Computed values

Q: What does GGA-PBE give for Y$_2$NiPtO$_6$ (#14)?
A: The density is 7.52 g/cm³, the signed distance to the hull of all other phases (positive above) is 73 meV/atom and the cohesive energy of the solid is 5.84 eV atom⁻¹.

Task: estimate the r2SCANh result for LuBO3 (Cmc21).
Answer: volume per atom 9.9 Å³/atom
As measured, LuBO3 (R-3c) has a volume of 11.31 Å³/atom (diffraction).

Q: What does r²SCAN give for Ba$_2$Ni$_5$Ge$_4$ (#12)?
A: The density is 6.76 g/cm³, the signed distance to the hull of all other phases (positive above) is 2 meV/atom, the cohesive energy of the solid is 4.37 eV atom⁻¹ and the density of states at the Fermi level is 0.60 per eV per atom.

Task: estimate the a study of an altermagnet's splitting in HSE06 (with r2SCAN's k-mesh correction) result for MnIBr (Pmn21) (remark: from a coarse k-mesh).
Answer: mean AM spin splitting at the HSE06 level 0.051 eV

Q: What does r²SCAN give for Cu$_2$Mn$_3$O$_8$ (#12)?
A: The formation energy from the elements is -1.56 eV atom⁻¹.

Q: What does PBE+U linear response, mean field give for MnGeN2 (I-42d) (transition: Néel)?
A: The linear-response MFA antiferromagnetic transition temperature T_N is 694 K.

Task: estimate the r²SCAN result for SrAcCo$_2$O$_6$ (#123).
Answer: highest magnetic moment on any atom 2.60 Bohr magnetons, spontaneous magnetization 0.52 T, abs((N_↑ − N_↓)/(N_↑ + N_↓)) at E$_F$ 46 % and energy by which FM order is favored over the best competing order 8 meV per magnetic atom

Task: estimate the r2SCAN+U result for KCrCl$_3$ (#55).
Answer: net magnetization 0.80 μB per atom